Pb2STe (P4/mmm), +5.4% shear strain between [110] and [001]
functional: DFT (PBE)
remark: doubtful: the gap is so narrow that the bands may be crossed or inverted
calculated Eg^dir: 0.043 eV

HfSSe (P2/m), +1.5% biaxial strain in the (100) plane
functional: DFT-LDA
calculated Eg^dir: 0.495 eV

RbF (Fm-3m), on the lattice of CsF
functional: GW (G₀W₀@PBE)
calculated Eg^dir: 8.052 eV
observed: unstrained RbF (rocksalt, Fm-3m): band gap = 10.5 eV (80 K, direct, Γ15(3/2)-Γ1 interband threshold, optical absorption)

Mg3O4Zn (Pm-3m), -1.5% uniaxial strain along [111]
functional: HSE06@PBE
calculated Eg^dir: 4.868 eV

O6PbSn2Sr (Amm2), +3% uniaxial strain along [010], other dimensions held
functional: DFT (PBE)
calculated Eg^dir: 1.832 eV

rhombohedral AlBiO3 (R3c), +1.2% uniaxial strain along [0001]
functional: HSEsol
calculated Eg^dir: 4.231 eV

AsBrZr, free-standing 2D crystal
functional: DFT (PBE)
calculated Eg^dir: 1.753 eV

N4Sn3 (P31c)
functional: HSE06@PBE
calculated Eg^dir: 1.431 eV
observed: N4Sn3 (γ, spinel, Fd-3m): band gap = 1.6 eV (direct, approximate)

Bi5SbSe2Te7 (P3m1), +1% biaxial strain in the (0001) plane
functional: rVV10
remark: doubtful: the gap is so narrow that the bands may be crossed or inverted
calculated Eg^dir: 0.048 eV

α-quartz O2Si, +2% biaxial strain in the (0001) plane, other dimensions held
functional: DFT (PBEsol)
calculated Eg^dir: 5.920 eV
observed: unstrained O2Si (P42/mnm): optical gap = 8.75 eV (single crystal, 290 K, optical absorption threshold)

α-Li3N, +1% biaxial strain in the (0001) plane
functional: HSE06@PBE
calculated Eg^dir: 2.284 eV

AlGaO6Sc2 (P-6m2), at 16 GPa
functional: GW (G₀W₀@PBE)
calculated Eg^dir: 6.136 eV